DFT results

PBEsol predicts that ordered Ge$_{0.5}$Si$_{0.5}$O$_{2}$ (space group P6$_{3}$) (-1.5% axial strain in the [0001] direction) has a hole effective mass (harmonic mean over directions) of 2.104 m₀, an E(ε) − E(0) of 2.079 meV per atom and an applied uniaxial stress (σ > 0 for tension) of -2.611 GPa.

MS2 predicts that NbAsP (space group Cm) has a mean density of states in a window of roughly ±0.4 eV centred on E$_{F}$ of 0.121 states/eV per atom.

PBE+D3(BJ) predicts that MoReTe4 (space group Cm) has a mean density of states in a window of roughly ±0.2 eV centred on E$_{F}$ of 0.430 states/eV per atom.

HSE06@PBE gives La3TaO7 (space group Cmmm) (-0.5% biaxial strain in the (001) plane) a calculated energy gap of 5.27 eV. Measurements on unstrained La3TaO7 (orthorhombic weberite, Cmcm) find a band gap of 4.6 eV.

PBEsol predicts that SnSi$_{2}$O$_{6}$ (space group C2) (+2.4% biaxial strain parallel to (100)) has an atomic volume of 14.6 Å3/atom.

LDA gives ordered Sn$_{0.5}$Ge$_{0.4}$Si$_{0.1}$ (space group Cm) an atomic volume of 26.8 Å3/atom.

PET-OMAD-S (machine-learned potential) gives a 2D sheet of CuSnO$_{2}$ (strained +0.75% along both in-plane axes) (remark: without LO-TO splitting) a highest-frequency Γ mode without LO–TO splitting of 538 1/cm.

LAK predicts that In$_{3}$AlP$_{3}$Bi (space group Amm2) has a mean density of states in a window of roughly ±0.2 eV centred on E$_{F}$ of 0.140 states/eV per atom.

PBE predicts that La2Co2AlAs (space group P4mm) has a cell length a of 4.214 Å, a lattice constant c of 7.114 Å, a ρ$_{calc}$ of 6.540 g cm⁻³, a mean nearest-neighbour (NN) spacing of 2.630 Å, a minimum first-shell distance around As of 2.429 Å and a maximum distance from As to its first-shell neighbors of 2.429 Å.

LDA gives ordered TiCl$_{1.5}$I$_{1.5}$ (space group Amm2) a largest on-site spin moment of 0.086 Bohr magnetons.

PET-OMat-S (machine-learned potential) gives Ti$_{6}$GaPb (space group P$\bar{6}$m2) a ΔH$_{f}$ of -0.17 eV atom⁻¹.

PW91 gives monostrontium ruthenate (space group I4/mcm) a magnetization M of 0.35 μB/atom. Experiment gives SrRuO3 (orthorhombic distorted perovskite (GdFeO3 type), Pnma) a saturation moment per atom of 0.28 μB (high-field magnetization).